AM05 run on SrAl2Si2 (space group P-3m1), at 3 GPa finished: mean atomic volume = 21.2 Å³ per atom
PBE run on C15 Co2Ti finished: mean atomic volume = 12.3 Å³ per atom [measured: volume = 12.55 Å³/atom (diffraction)]
PBEsol run on La4O12Si2Zr (space group #148), (0001) in-plane biaxial strain of -1.6% finished: mean atomic volume = 11.4 Å³ per atom
MACE-MPA-0 (machine-learned potential) run on NaCuClI (space group P4/mmm) finished: mean atomic volume = 25.6 Å³ per atom
MACE-MPA-0 (machine-learned potential) run on NO2YZr (space group #51) finished: mean atomic volume = 14.3 Å³ per atom
PBE+U run on Co2O5Rb6 (space group #136) finished: mean atomic volume = 23.0 Å³ per atom
PBE run on GeO7SiY2 (space group #8), uniaxial [001] strain of -1% finished: mean atomic volume = 13.8 Å³ per atom
PBEsol run on B4 magnesium oxide finished: mean atomic volume = 11.8 Å³ per atom [measured: MgO (Fm-3m): volume = 9.35 Å³/atom (300 K, diffraction)]
PBEsol run on Al2Li3O6Ti (space group #12) finished: mean atomic volume = 8.5 Å³ per atom
PBE run on L12 NbRu3 finished: mean atomic volume = 14.7 Å³ per atom
rigid-ion Morse (force field) run on tetragonal BaTiO3 (space group P4mm), -1% biaxial strain in the (100) plane (remark: doubtful) finished: mean atomic volume = 12.7 Å³ per atom [measured: unstrained BaTiO3 (P4mm): volume = 12.86 Å³/atom (diffraction)]
PET-MAD-S 1.6 (machine-learned potential) run on ordered Ta0.25Nb0.75N (space group #166), at p = 7.5 GPa finished: mean atomic volume = 10.5 Å³ per atom
GFN1-xTB (tight binding) run on NbW2MoS8 (space group P3m1), +0.8% biaxial strain in the (0001) plane finished: mean atomic volume = 17.2 Å³ per atom
PET-OMat-S (machine-learned potential) run on Al2N7Sc2Y3 (space group #160) finished: mean atomic volume = 12.0 Å³ per atom
PET-OMAD-S (machine-learned potential) run on Cd4SSe2Te (space group Pmm2) finished: mean atomic volume = 28.7 Å³ per atom
SevenNet-0 (machine-learned potential) run on Al6Ni3Rh2Ru (space group #25) finished: mean atomic volume = 12.9 Å³ per atom